DFT results

Task: estimate the revPBE result for hexagonal Co3Ti3Si2Ge (P-6, no. 174).
Answer: average DOS within approximately ±0.4 eV of the Fermi level 0.762 states/eV per atom, spin polarisation of the electronic states near the Fermi level 4.05 % and largest atomic spin magnetic moment 0.177 μB

Q: What does PBE give for rock-salt AgCl (Fm-3m, no. 225)?
A: The cell length a is 5.610 Å, the mass density is 5.391 g/cc, the mean nearest-neighbour distance is 2.805 Å and the shortest interatomic distance is 2.805 Å.
Measurements on it find a = 5.556 Å (rock salt) and a density of 5.56 g/cm³ (single crystal, 293 K).

Task: estimate the PBE result for the point defect V_C (q = 0) in trigonal NbTaC (P3m1, no. 156) (27-atom simulation cell).
Answer: mean outward relaxation of the nearest neighbours around the defect 0.050 Å and largest displacement magnitude among host-lattice atoms 0.053 Å

Task: estimate the PBE result for monoclinic Bi2Ba2O2Se3 (C2/m, no. 12) (remark: doubtful).
Answer: directional harmonic mean hole mass ⟨1/mh*⟩⁻¹ 0.552 m0

Task: estimate the LDA result for Mn substituting for Ge (site 1 of 2) in R8 Ge (R-3) (under +2.4% of biaxial strain in the (0001) plane, 12.5% Mn).
Answer: average DOS within approximately ±0.4 eV of the Fermi level 0.486 states/eV per atom, total spin magnetic moment of the cell 0.000 μB and largest atomic spin magnetic moment 0.000 μB

Task: estimate the HSE06@PBE result for a neutral Si vacancy in α-quartz SiO2 (P3121) (27-atom cell).
Answer: calculated widest gap in the density of states around EF 3.976 eV, calculated energy of the lowest unoccupied state relative to the highest occupied state 0.981 eV, total spin magnetic moment of the cell 4 μB and largest atomic spin magnetic moment 0.584 μB
In experiments on undoped SiO2 (quartz, P3121), the band gap is 9.0 eV (approximate).

Task: estimate the r2SCAN+D3(BJ) result for a sheet of 4H(b)-TaSe2 (number of layers: 1) (remark: doubtful: differences from other cells or methods may come from unequal k-meshes, smearings or other settings).
Answer: cleaving energy 0.52 J m⁻²

Q: What does SevenNet-l3i5 (machine-learned potential) give for a (11-20) slab of trigonal Mg3STe2 (P3m1, no. 156) (4.4 Å thick film)?
A: The surface energy is 0.23 J m⁻².

Task: estimate the rev-vdW-DF2 result for a (100) slab of monoclinic Au2Pt3Ag (C2, no. 5) (9.3 Å thick film).
Answer: E_vac − EF 5.76 eV

Task: estimate the LDA result for the (100) surface of RuIr5 (C2/m) (8.8 Å film).
Answer: mean nearest-neighbour distance 2.639 Å, slab thickness between the outermost nuclei 6.473 Å and shortest interatomic distance 2.630 Å

Q: What does PET-OMat-S (machine-learned potential) give for ramsdellite MnO2 (Pnma) (remark: not the ground state)?
A: The volume per atom is 10.6 Å^3/atom.
In experiments on it, the volume is 9.85 Å³/atom (diffraction).

Q: What does vdW-DF-C09 give for a sheet of BP (P63/mmc) (3 layers)?
A: The cleaving energy is 0.51 J m⁻².

Task: estimate the PET-OMat-S (machine-learned potential) result for the point defect Si_i (q = 0) in rhombohedral CaSr3Si8 (R32, no. 155) (24-atom supercell, referenced to the pure elements).
Answer: defect formation energy 2.21 eV

Task: estimate the LDA result for a (110) slab of zircon-type HfSiO4 (7.0 Å thick film).
Answer: ionization energy 8.09 eV

Q: What does rev-vdW-DF2 give for rhombohedral B2CSe (R3m, no. 160)?
A: The volume per atom is 11.2 Å^3/atom.

Task: estimate the PBE result for cubic In4CdZnO8 (F-43m, no. 216) (remark: doubtful).
Answer: directional harmonic mean hole mass ⟨1/mh*⟩⁻¹ 2.964 m0

Task: estimate the HSEsol result for the (11-20) surface of Al2PAs (R3m) (9.9 Å film).
Answer: calculated Eg^dir 1.931 eV

Q: What does PBEsol give for a (110) film of W (thickness of about 11 Å, with substitution of the outermost W by Au)?
A: The E_vac − EF is 5.15 eV.

Task: estimate the LDA result for a (111) slab of Cu3Au-type Ni3Mn (4.0 Å thick film).
Answer: average DOS within approximately ±0.2 eV of the Fermi level 1.354 states/eV per atom, spin polarisation of the electronic states near the Fermi level -36.55 % and largest atomic spin magnetic moment 3.594 μB

Task: estimate the PET-OMat-S (machine-learned potential) result for a (110) slab of tetragonal Al3Au3Ni2 (P4mm, no. 99) (4.6 Å thick film).
Answer: surface energy 0.81 J m⁻²

Q: What does LDA give for a neutral Ga vacancy in Nb2GaC (P63/mmc) (32-atom cell, from the pure elements)?
A: The defect formation energy is 2.91 eV.

Q: What does PBE give for GaAlNP (Pmm2) (under -0.5% of biaxial strain in the (001) plane ({001} on the underlying tetragonal axes))?
A: The cell length a is 3.492 Å, the cell length b is 3.555 Å and the c lattice constant is 4.974 Å.

Q: What does HSEsol give for a (001) slab of rock-salt EuO (5.1 Å thick film) (remark: doubtful: this k-mesh is coarse for a metal)?
A: The E_vac − EF is 2.08 eV.
Experiment gives EuO (Fm-3m) a work function of 2 eV.

Q: What does PBEsol give for orthorhombic TiZrSi4 (F222, no. 22)?
A: The cell length a is 4.923 Å, the cell length b is 8.419 Å, the c lattice constant is 8.726 Å, the mass density is 4.618 g/cc, the mean nearest-neighbour distance is 2.587 Å and the shortest interatomic distance is 2.571 Å.

Task: estimate the PBEsol result for HfTiN2 (P-6m2).
Answer: average DOS within approximately ±0.4 eV of the Fermi level 0.272 states/eV per atom

Q: What does rVV10 give for a sheet of MgSiTe3 (R3m) (2 layers)?
A: The average DOS within approximately ±0.2 eV of the Fermi level is 0.471 states/eV per atom.

Q: What does PBE give for a (11-20) slab of hexagonal Cu2TeSe (P-6m2, no. 187) (8.1 Å thick film)?
A: The E_vac − EF is 5.17 eV.

Task: estimate the HSE06@PBE result for m-HfO2.
Answer: calculated bandgap energy 5.87 eV
Measurements on it find a band gap of 6.0 eV (monoclinic, approximate).

Task: estimate the PBE result for a sheet of rhombohedral ScSbSeTe2 (R3m, no. 160) (number of layers: 1) (remark: doubtful).
Answer: ionization energy 4.39 eV

Task: estimate the vdW-DF-C09 result for Sb substituting for Sn in Ba2ZrSnO6 (Fm-3m) (1 in 4) (remark: doubtful: it includes the strain energy of another functional's geometry).
Answer: energy of substitution 2.09 eV

Q: What does LDA give for the (001) surface of In (Cmce) (10.1 Å film)?
A: The calculated bandgap energy is 0.00 eV.
When bulk In (phase not stated) is measured, the band gap is 0 eV (a metal, no gap).

Task: estimate the PBE result for the point defect N_C in trigonal Nb2C (P-3m1, no. 164) (substitution level 1/9).
Answer: cell length a 3.133 Å, c lattice constant 4.975 Å, average distance from the dopant site to its 6 nearest neighbors 2.193 Å and change in cell volume per atom -0.309 %